First-principles data

According to GGA-PBEsol, the (100) surface of NbReSi4 [#12] (slab thickness = 15.9 Å) has a workfunction of 5.01 eV.
According to GGA-PBEsol, the (100) surface of Co2GeSi [#4] (slab thickness = 13.5 Å) has a workfunction of 4.58 eV.
At the GGA-PBE level, the (110) surface of AuInSn2 [#123] (slab thickness = 4.8 Å) shows a workfunction of 4.25 eV.
According to GGA-PBEsol, the (100) surface of CoNiCu [I4mm] (6.2 Å film) has a net spin moment of 0.79 μ_B/atom.
According to GGA-PBEsol, the (11-20) surface of TiAlO3 [#161] (slab thickness = 5.0 Å) has a mean distance to the closest neighbouring atom of 1.844 Å, a distance between the top and bottom atomic planes of the slab of 4.051 Å and a closest atom–atom distance of 1.791 Å.
At the GGA-PBEsol level, the (111) surface of face-centered cubic Rh (slab thickness = 6.5 Å) shows a workfunction of 5.21 eV. In experiments on the (111) surface of Rh (Fm-3m), the work function is 5.46 eV (single crystal, (111) face, recommended value from a review of measurements).
According to GGA-PBEsol, the (100) surface of HfO2 [#137] (slab thickness = 5.4 Å) has an electron affinity χ of 2.11 eV. Experimentally, HfO2 (phase not stated) has an electron affinity of 2.7 eV.
At the SevenNet-l3i5 (machine-learned potential) level, the (010) surface of BaSrCuO3 [#44] (slab thickness = 4.0 Å) shows a γ_surf of 0.60 J/m^2.
At the GGA-PBEsol level, the (10-10) surface of NiAs-type PtSn [#194] (slab thickness = 10.7 Å) shows a D(E) averaged from about 0.2 eV below to about 0.2 eV above E_F of 0.413 states/eV per atom.
At the GGA-PBEsol level, a neutral sulfur vacancy (VS) (3-fold site) in a sheet of TiS3 (S-rich environment, 32 atoms per supercell) shows an E_form of 0.48 eV.
At the MACE-MPA-0 (machine-learned potential) level, NaLi7B4O10 [#1] shows a B_0 of 50 GPa.
According to GGA-PBEsol, a neutral magnesium vacancy (VMg) (next to 2 Ag and 10 Mg) in Mg14AgSb [#187] (32-atom host supercell, chemical potentials taken from the elemental phases) (remark: doubtful) has an E_form of 0.66 eV.